When orthorhombic InAlAsSb (space group Pmm2) (under biaxial strain of -1.2% in the (001) plane) is calculated with DFT-PBE (remark: doubtful: the gap is so narrow that the bands may be crossed or inverted), the calculated VBM–CBM gap is 0.08 eV.
We ran PBE+D3(BJ) on hexagonal indium monosulfide (InS) (space group P63/mmc) (initial structure: P63/mmc) and found that its calculated VBM–CBM gap is 0.78 eV. Experiment gives InS (Pnnm) a band gap of 1.9 eV (single crystal, 300 K, optical measurements).
When rhombohedral CdMgSn2O6 (space group R3) is calculated with DFT-HSE06, the calculated VBM–CBM gap is 3.17 eV.
We ran HSE06@PBE on GeHfO4 (space group P63mc) and found that its calculated VBM–CBM gap is 6.26 eV.
When R8 silicon (space group R-3) (under biaxial strain of -2% in the (0001) plane) is calculated with HSE03, the calculated VBM–CBM gap is 0.00 eV. Measurements on unstrained Si (Fd-3m) find a band gap of 1.11 eV (298 K).
We ran HSEsol on trigonal Si3Sb4 (space group P31c) and found that its calculated VBM–CBM gap is 0.00 eV.
When tetragonal TeMoO6 (space group I4/m) is calculated with PBE0@PBE, the calculated VBM–CBM gap is 3.20 eV.
When WMoO6 (space group Pmm2) (-1.5% uniaxial strain along [100]) is calculated with HSE06@PBE, the calculated VBM–CBM gap is 1.83 eV.